Calculated properties

B1 zirconium nitride; revPBE; lattice parameter along the a axis 4.612 angstrom [experiment: a = 4.567 Å (NaCl type)]
chalcopyrite silver indium selenide; LAK; lattice parameter along the a axis 6.289 angstrom; unit cell dimension c 12.054 angstrom [experiment: a = 6.095, c = 11.69 Å (chalcopyrite, 298 K)]
L12 Pd3Sn; r²SCAN; lattice parameter along the a axis 4.004 angstrom [experiment: a = 3.97 Å (cubic (fcc))]
SrBi2O6 [P-31m]; revPBE; lattice parameter along the a axis 5.671 angstrom; unit cell dimension c 5.535 angstrom [experiment: a = 5.541, c = 5.34 Å (diffraction)]
CsGeB3O7 [Pna21]; SCAN; lattice parameter along the a axis 9.573 angstrom; b-axis lattice constant 9.792 angstrom; unit cell dimension c 7.002 angstrom [experiment: a = 9.542, b = 9.823, c = 7.009 Å (293 K, diffraction, on the paper's own axes)]
A15 V3Ir [Pm-3n]; HSE; lattice parameter along the a axis 4.730 angstrom [experiment: a = 4.785 Å (Cr3Si type)]
α-dibismuth trimolybdenum dodecaoxide; HSE06+D3 (remark: D3 may have made this false); lattice parameter along the a axis 7.646 angstrom; b-axis lattice constant 11.427 angstrom; unit cell dimension c 11.835 angstrom; lattice angle β 114.80 deg
Rb3Ti3O(PO4)3(P2O7) [Pca21]; rVV10; lattice parameter along the a axis 18.411 angstrom; b-axis lattice constant 6.375 angstrom; unit cell dimension c 14.921 angstrom [experiment: a = 18.297, b = 6.304, c = 14.794 Å (orthorhombic, single crystal, 296.15 K, single-crystal XRD, on the paper's own axes)]
C40 tantalum disilicide; GGA-PBE; lattice parameter along the a axis 4.805 angstrom; unit cell dimension c 6.598 angstrom [experiment: a = 4.782, c = 6.565 Å (CrSi2 type)]
osmium digermanide [C2/m]; LAK; lattice parameter along the a axis 9.084 angstrom; b-axis lattice constant 3.141 angstrom; unit cell dimension c 7.781 angstrom; lattice angle β 119.21 deg
Heusler Mn2VAl [Fm-3m]; rev-vdW-DF2; lattice parameter along the a axis 5.774 angstrom [experiment: a = 5.909 Å (L2_1 Heusler, polycrystal, 298 K, as-cast, partial atomic disorder, X-ray diffraction)]
CrB [Cmcm]; GGA-PBE; lattice parameter along the a axis 2.925 angstrom; b-axis lattice constant 7.836 angstrom [experiment: a = 2.972, b = 7.865, c = 2.93 Å (powder, X-ray diffraction, on the paper's own axes)]